Computed values

Cd5S3SeTe (Imm2) / HSE06+D3(BJ) / calculated energy band gap 1.3 eV
MnNBr (#187), under 4 GPa pressure / LDA+U (remark: not the ground state) / calculated energy band gap 0.4 eV
Mo4SSe5Te2 (#156), (0001)-plane biaxial strain: +1.6%, cell clamped out of plane / PBE0@PBE / calculated energy band gap 1.4 eV
InGa2AlO6 (#146), (0001) biaxial strain, ε = +2.4% / LDA / calculated energy band gap 2.2 eV
HfZrNb2O8 (#21) / SCAN / calculated energy band gap 0.0 eV
baddeleyite-type hafnium(IV) oxide, (001) biaxial strain, ε = -1% / PBE / calculated energy band gap 4.1 eV [lab value: unstrained HfO2 (monoclinic, P21/c): band gap 5.7 eV]
ordered Sn0.4Si0.6 (#8), (001) biaxial strain, ε = -1% / r²SCAN / calculated energy band gap 0.4 eV
silicon(IV) selenide (#72), under 8 GPa pressure / HSE06@PBE / calculated energy band gap 1.0 eV [lab value: SiSe2 (phase not stated) at ambient pressure: band gap 2.4 eV]
cubic aluminium antimonide, (001)-plane biaxial strain: -3.6%, cell clamped out of plane / GW (G0W0@PBE) / calculated energy band gap 1.5 eV [lab value: unstrained AlSb (F-43m): band gap 1.6 eV]
TiVO4 (P21/m), -3% biaxial strain in the (100) plane / PBE (remark: doubtful: the cells may differ in a second way, such as a distortion that only some of them made, so their differences needn't come from the stated change) / calculated energy band gap 0.3 eV
ceria (CeO2) (Fm-3m), -1% uniaxial strain along [110] / HSE06 / calculated energy band gap 3.4 eV [lab value: unstrained CeO2 (Fm-3m): band gap 3.2 eV (bulk)]
barium ferroniobate (#123), uniaxial strain ∥ [001]: +1.2% / r²SCAN (remark: not the ground state) / calculated energy band gap 0.0 eV
Sc2InGaN4 (#25) / WC / calculated energy band gap 1.5 eV
BiAsSeTe2 (#160) / GW (G0W0@PBE) (remark: doubtful: the gap is so narrow that the bands may be crossed or inverted) / calculated energy band gap 0.1 eV
scandium orthoniobate (#4), in the unit cell of AlNbO4 / HSE06 / calculated energy band gap 4.4 eV [lab value: unstrained ScNbO4 (monoclinic wolframite-type, P2/c): band gap 4.8 eV (powder, UV-vis diffuse reflectance)]
MgZnW2O8 (P2), at 12 GPa / B3LYP / calculated energy band gap 4.8 eV